Calculations on Cd4OS3 (Pmn21) with r²SCAN yield a magnetic moment per atom of 0.00 μ_B/atom.
Experiment gives Mn2Nb (P63/mmc) a formation enthalpy of -45.2 kJ/mol (at 298 K, by drop calorimetry). With r²SCAN, we obtain for Mn₂Nb (P6₃/mmc) a formation energy per atom of -0.05 eV atom⁻¹.
Calculations on CoP₃ skutterudite with r²SCAN yield a modulus of rigidity (G) of 131 GPa and a Young modulus of 307 GPa.
Calculations on the (111) surface of B₆Co₂₀Ti₃ (Fm-3m) with r²SCAN (remark: on the TiB3 side of (111), O next to Ti, H to B and Co) yield a r2SCAN dissociative adsorption energy of H₂O (adjacent fragments) of -1.88 eV.
Calculations on cubic perovskite BaNbO3 (Pm-3m) with GGA-PBEsol yield a bulk modulus B of 187 GPa.
Calculations on an interstitial aluminum atom in ordered Mg₀.₂₅Cd₀.₂₅Zn₀.₅Se (I-42m) with r²SCAN+rVV10, against HSE06's band edges yield a position of the defect's donor level below E_CBM of 0.21 eV and an ionisation energy of the defect's deepest level with respect to the closer band edge of 0.82 eV.
Calculations on Hg4CdSe5 (I-4m2) with HSE yield a calculated E_gap of 0.12 eV.
With r²SCAN, we obtain for L12 LaSn₃ (Pm-3m) a D_calc of 7.43 g/cm3, a signed distance to the hull of all other phases (positive above) of 3 meV per atom, an energy of cohesion of 3.99 eV atom⁻¹ and a density of states at the Fermi level of 0.71 per eV per atom.
With the study of adsorption in HSE06 (starting from r²SCAN+rVV10's structures), we obtain for the (110) surface of Ag₂GeHgSe₄ (I-42m) (slab: large) an energy of adsorption of CO from the Heyd–Scuseria–Ernzerhof (HSE06) functional of -0.27 eV.
Calculations on AuLa₅Te₄ (I4/m) with r²SCAN+rVV10 yield a cell volume per atom of 33.1 Å³/atom.
With HSEsol, we obtain for ordered Cs₂Mg₀.₁₂₅Hg₀.₈₇₅IBr₃ (Cm) a magnetic moment per atom of 0.00 μ_B/atom.
With HSE, we obtain for O₇Y₂Zr₂ pyrochlore a calculated minimum direct band gap of 4.46 eV.
With r²SCAN, we obtain for the (11-23) surface of Ba₂Hf₇O₁₆ (R-3) an IP of 6.34 eV.
Calculations on the (011) surface of Ca2GaSnN (P21/m) with r²SCAN yield an electron work function of 2.88 eV.
With r²SCAN, we obtain for the (001) surface of AgZr₂ (I4/mmm) an electron work function of 4.08 eV.
With r²SCAN, we obtain for Zr2ZnSn3 (Pmma) (no spin) a cell volume per atom of 21.6 Å³/atom.
With r²SCAN, we obtain for Ac6OsO12 (R-3) a cell volume per atom of 17.6 Å³/atom.
Experiment gives Bi0.5Y0.5VO4 (alloy, I41/amd) a band gap of 2.7 eV (diffuse reflectance onset). Calculations on BiO₈V₂Y (I-4m2) with HSE yield a calculated minimum direct band gap of 4.39 eV and a calculated band gap with SOC of 3.91 eV.
With HSE, we obtain for C₂₇CoSi₂₆ (F-43m) a calculated E_gap of 0.00 eV.
With r²SCAN+U+rVV10, we obtain for Cl₄MnZn (Cmcm) a formation energy per atom of -1.47 eV atom⁻¹.
With RPBE, we obtain for the (100) surface of Hf₃ScSi₄ (Pmm2) (remark: on the HfSi side of (100), with the saddle 1.76 eV below the gas) a RPBE activation energy for N₂ dissociation from the gas phase of 0.00 eV.
Calculations on LaMg₂Si₂ (P4/mmm) with r²SCAN yield a bulk modulus B of 69 GPa.
Calculations on Pt3Si2 (Cmcm) with r²SCAN yield a modulus of rigidity (G) of 66 GPa and a Young modulus of 179 GPa.
With r²SCAN, we obtain for BMnO₃ (C2/c) a largest atom-resolved magnetic moment of 3.27 μB, a Js of 0.00 T and a ferromagnetic stabilization energy relative to the lowest competing magnetic order of -2 meV per magnetic atom.